Simulation summary

Crystal & Symmetry & Functional & Remark & Bulk elastic modulus [GPa] & experimental value \\
\hline
CaPbSn$_2$Te$_4$ & P2/m & PET-OMAD-S (machine-learned potential) & - & 40 & - \\
RbMgSbCl6 & P312 & PET-OMAD-S+D3(BJ) (machine-learned potential) & - & 18 & - \\
Y$_2$CuAl & Fm$\bar{3}$m & GGA-PBEsol & - & 70 & - \\
CaNiGa$_6$ & P4/mmm & MACE-MPA-0 (machine-learned potential) & - & 59 & - \\
BaSr$_2$Cd$_2$O$_5$ & C2/m & MACE-MPA-0+D3(BJ) (machine-learned potential) & doubtful: the cell is unstable against strain in DFT & 94 & - \\
LuNbO$_4$ (lutetium niobate) & F$\bar{4}$3m & SevenNet-0 (machine-learned potential) & - & 65 & - \\
CaYNi$_2$As$_2$ & P$\bar{3}$m1 & PET-OMat-S (machine-learned potential) & - & 85 & - \\
Hf$_3$FeRh$_2$ & P4/mmm & SevenNet-0 (machine-learned potential) & doubtful: it relaxed to a cell whose proportions differ from the given one's by over 8% & 161 & - \\
Sc$_2$CdSi$_2$ & P4/mbm & PET-OMAD-S (machine-learned potential) & - & 93 & - \\
Ta5W2 & R-3m & PET-OMAD-S (machine-learned potential) & - & 200 & - \\
BaSr2CdTe4 & P2/m & MACE-MPA-0 (machine-learned potential) & - & 33 & - \\
CdP$_2$ (cadmium diphosphide) & I4$_1$22 & GGA-PBEsol & - & 55 & - \\
MgTeO$_4$ & I$\bar{4}$ & HISS & - & 10 & - \\
HfZr$_3$CN$_3$ & P3m1 & SevenNet-l3i5 (machine-learned potential) & - & 244 & - \\
BaCdIn3 & I-4m2 & r²SCAN & - & 41 & - \\
Mo$_2$CuAl$_9$ & P312 & PET-MAD-S 1.6 (machine-learned potential) & - & 115 & - \\
Sc$_5$AlN$_6$ & Pmmm & GGA-PBEsol & - & 217 & - \\
K$_2$Li$_2$HfTe$_4$ & C222 & PET-OMat-S+D3(BJ) (machine-learned potential) & - & 16 & - \\
wakefieldite (yttrium orthovanadate) & - & r²SCAN & - & 141 & bulk modulus = 130 GPa (powder, high-pressure X-ray diffraction in nitrogen) \\
Y$_2$Ru$_4$Ge$_2$AsP & Amm2 & HSE06 & - & 160 & - \\
Ba2Ag & I4/mmm & rev-vdW-DF2 & - & 16 & - \\
Hf$_4$AgGaN$_2$ & P$\bar{6}$m2 & PET-MAD-S 1.6 (machine-learned potential) & - & 146 & - \\
BaTaN$_2$ & R$\bar{3}$m & HSE06 & - & 180 & - \\
BeCdGe2As4 & I-4 & GGA-PBEsol & - & 67 & - \\
MgGeO$_3$ (magnesium metagermanate) & R32 & rigid-ion Morse (force field) & - & 197 & MgGeO3 (ilmenite, R-3): bulk modulus = 195 GPa \\
Cr$_2$Te$_3$Se & P2$_1$ & GGA-PBEsol & - & 72 & - \\
SnGeSeTe & Pmn2$_1$ & rVV10 & - & 26 & - \\
Ga$_3$BP$_3$Sb & Amm2 & MACE-MPA-0 (machine-learned potential) & - & 67 & - \\
Nb$_2$Ru & P$\bar{3}$m1 & HSE06 & - & 240 & - \\
ZrTiZn$_4$ & Pmmm & SevenNet-l3i5 (machine-learned potential) & - & 118 & - \\
FeCd2Ag & P4/mmm & GGA-PBEsol & - & 106 & - \\
MgCdHgS$_3$ & Imm2 & GGA-PBEsol & - & 59 & - \\